Mg2HgCdTe4 (space group No. 121) by an optimally tuned hybrid with spin-orbit coupling -> theoretical Eg 2.09 eV
ErAsTe (space group No. 62) by HSE06 hybrid DFT (remark: 4f levels left out) -> theoretical Eg 0.62 eV
Ba2Pb3O8 (space group C2/m) by HSE06 hybrid DFT -> theoretical Eg 2.46 eV
double perovskite La2MgSnO6 by DD-r2SCANH with spin-orbit coupling -> theoretical Eg 6.89 eV
Sc2NiAs (space group No. 38) by r2SCAN+rVV10 -> theoretical Eg 0.00 eV
antiperovskite lithium oxybromide (space group No. 221) by HSE06 hybrid DFT -> theoretical Eg 5.88 eV
cesium scandium molybdate (CsScMo2O8) (space group No. 164) by HSE06 hybrid DFT -> theoretical Eg 5.21 eV
KTlO2 (space group No. 194) by GW (G0W0@r2SCAN) -> theoretical Eg 2.21 eV
pseudobrookite-type Sc2TiO5 by HSE06 hybrid DFT -> theoretical Eg 4.99 eV
Ba4Ta2O9 (space group No. 176) by r2SCANh -> theoretical Eg 5.43 eV
Cd3Se2S (space group No. 9) by HSE06 hybrid DFT -> theoretical Eg 1.65 eV
barium selenite (BaSeO3) (space group No. 11) by DD-r2SCANH with spin-orbit coupling -> theoretical Eg 6.70 eV
MgHg2ZnTe4 (space group No. 82) by r2SCAN+rVV10 -> theoretical Eg 0.91 eV
CuPt2S4 (space group No. 10) by HSE06 hybrid DFT -> theoretical Eg 0.90 eV
MgRuF6 (space group No. 148) by HSE06 hybrid DFT -> theoretical Eg 2.54 eV
ZnScGaO4 (space group P4122) by HSE06 hybrid DFT -> theoretical Eg 5.09 eV
ScAu2Al (space group No. 225) by DFT (PBEsol) -> theoretical Eg 0.00 eV [lab value: band gap 0 eV (a metal, no gap)]
SrLa2Ga6 (space group No. 191) by r2SCAN meta-GGA -> theoretical Eg 0.00 eV
GaSiTe (space group No. 166) by DD-r2SCANH with spin-orbit coupling -> theoretical Eg 1.25 eV
orthorhombic ruthenium ditelluride by HSE06 hybrid DFT -> theoretical Eg 1.08 eV [lab value: RuTe2 (phase not stated): band gap 0.25 eV]
La3GaO6 (space group No. 36) by DD-r2SCANH with spin-orbit coupling -> theoretical Eg 6.49 eV
defect chalcopyrite zinc thiogallate by r2SCAN meta-GGA -> theoretical Eg 2.91 eV
YIr3P (space group No. 129) by r2SCAN meta-GGA -> theoretical Eg 0.00 eV
BaSn3S4 (space group No. 6) by r2SCAN meta-GGA -> theoretical Eg 1.08 eV
LaTiNbO6 (space group No. 149) by HSE06 hybrid DFT -> theoretical Eg 5.04 eV
Pd3Se8 (space group R-3) by r2SCAN meta-GGA -> theoretical Eg 0.00 eV
Fe2WO6 (space group No. 136) by r2SCAN+U -> theoretical Eg 2.30 eV
InSbSe3 (space group No. 62) by G0W0 with spin-orbit coupling -> theoretical Eg 1.53 eV [lab value: band gap 0.92 eV (optical measurement)]
plagionite (Pb5Sb8S17) by HSE06 hybrid DFT -> theoretical Eg 2.00 eV [lab value: band gap 1.53 eV (powder, diffuse reflectance absorption edge)]
K2Ga4O7 (space group No. 20) by PBE0 -> theoretical Eg 5.02 eV
cesium hexabromostannate (Cs2SnBr6) (space group No. 225) by HSE06 hybrid DFT -> theoretical Eg 2.71 eV
Cd2ZnTe2Se (space group P3m1) by r2SCAN+rVV10 -> theoretical Eg 0.90 eV